Calculated properties

molybdenum titanium nitride MoTiN₂ (R3m, rhombohedral), in the unit cell of HfTiN₂ by PBE → electronic DOS in a window of about ±0.2 eV centered on the Fermi energy 0.664 states/eV per atom, mean Fermi velocity ⟨vF⟩ 2.853 10⁵ m/s
calcium palladium silicide CaPd₂Si₂ (I4/mmm, tetragonal) by PBEsol → ρ_calc 6.014 g/cm3, average nearest-neighbor distance 2.563 Å, lattice constant a 4.163 Å, unit-cell edge length c 9.846 Å, mean distance d_avg of the 16 nearest atoms from the Ca site 3.200 Å [experiment: a = 4.22, c = 9.77 Å]
LiI (Fm-3m), +1.5% biaxial strain in the (001) plane, other dimensions held by PBE+D3 → hole effective mass (harmonic mean over directions) 0.863 mₑ, energy difference ΔE with respect to the unstrained lattice 1.939 meV atom⁻¹, mean in-plane stress (negative in compression) 0.748 GPa
lithium zinc germanide Li₂ZnGe (F-43m, cubic) by LDA (remark: doubtful: so small a gap may close between the k-points) → calculated electronic band gap 0.07 eV
strontium aluminum silicide Sr₃Al₂Si₂ (Immm, orthorhombic) by r²SCAN → ρ_calc 3.164 g/cm3, average nearest-neighbor distance 2.880 Å, lattice constant a 4.204 Å, unit-cell parameter b 4.857 Å, unit-cell edge length c 19.17 Å, d_avg (Sr site to first-shell neighbours) 3.414 Å [experiment: a = 4.07, b = 4.825, c = 18.991 Å (diffraction, on the paper's own axes)]
CaTl intermetallic (Pm-3m, cubic), in the unit cell of CaHg by PBEsol (remark: doubtful) → mean Fermi velocity ⟨vF⟩ 9.532 10⁵ m/s
indium gallium aluminum phosphide InGaAlP₃ (P3m1, trigonal), +2.4% strain applied along the [0001] axis by GFN1-xTB (tight binding) → V/N 23.5 Å^3/atom
rubidium (Im-3m, cubic) by r²SCAN → electron-phonon coupling constant λ 0.097, electronic mean free path ℓ at 300 K 53.75 nm